Computed values

compound, space group, case, method, remark, result, lab value
RuCo₃Si₈, "R3̄m, rhombohedral", at 4 GPa, SevenNet-0 (machine-learned potential), -, cell volume per atom 13.1 Å^3/atom, -
Mo, Im-3m, -, r²SCAN, -, DOS at the Fermi level 0.555 states/eV per atom; mean carrier speed at the Fermi energy 8.328 10⁵ m/s, -
TaTi₂N₃, "Cm, monoclinic", -, r²SCAN, -, DOS within ~0.2 eV of E_F 0.654 states/eV per atom, -
BiSbS₃, "C2, monoclinic", "+3.6% biaxial strain in the (100) plane, other dimensions held", GGA-PBE, -, directionally averaged hole effective mass (harmonic mean) 1.224 mₑ; strain energy 7.414 meV per atom; mean in-plane stress (negative in compression) 1.173 GPa, -
Ge₂Si, "P3m1, trigonal", +1.5% biaxial strain in the (0001) plane, GGA-PBEsol, -, perpendicular strain ε_⊥ along the (0001) normal -0.586 %, -
ordered AlSe₀.₇₅S₀.₂₅, "P3m1, trigonal", -, PBE+D3(BJ), -, bulk modulus 32 GPa, -
Mn₅Co₄Pd, "P4/mmm, tetragonal", -, revTPSS, doubtful: it includes the strain energy of another functional's geometry, formation enthalpy -0.08 eV/atom, -
hafnium nitride (HfN), "P6₃/mmc, hexagonal", started as NiAs type, r²SCAN, doubtful, mean carrier speed at the Fermi energy 5.805 10⁵ m/s, -
ZrSnTe, "P4/nmm, tetragonal", -, MACE-MPA-0 (machine-learned potential), without LO-TO splitting, highest optical phonon frequency at Γ 181 cm^-1, -
Ga₃As₂Bi, "I4̄m2, tetragonal", -, r²SCAN, -, VRH shear modulus G 36.22 GPa; polycrystalline Young's modulus (Hill) 90.29 GPa; elastic constant C11 114.2 GPa; elastic constant C12 22.42 GPa; elastic constant C13 41.49 GPa; elastic constant C33 95.06 GPa, -
ordered Ta₀.₅Nb₀.₅N, "P6̄m2, hexagonal", -, WC, -, cell volume per atom 10.7 Å^3/atom, -
3R-WS2, R3m, -, PBE+D3(BJ), -, calculated smallest direct gap 1.919 eV, "smallest direct gap = 2.06 eV (3R, 77 K, A exciton transition energy, exciton binding not added)"
KMgBi, P4/nmm, +2.25% shear strain between [100] and [001], PBE+D3, -, strain energy 0.475 meV per atom; shear stress τ 0.201 GPa, -
ferroelectric lithium niobate, "R3c, rhombohedral", +2% uniaxial strain along [11-20], GGA-PBE, doubtful, directionally averaged hole effective mass (harmonic mean) 2.021 mₑ, -
beta-cristobalite silica, "I4̄2d, tetragonal", +1.5% biaxial strain in the (001) plane, GW (G0W0 from PBE), -, calculated VBM–CBM gap 8.77 eV, "unstrained SiO2 (amorphous, fused silica): band gap = 9.0 eV (298 K)"
YPtSb, F-43m, -, r²SCAN, -, cell volume per atom 23.8 Å^3/atom, volume = 23.05 Å³/atom (diffraction)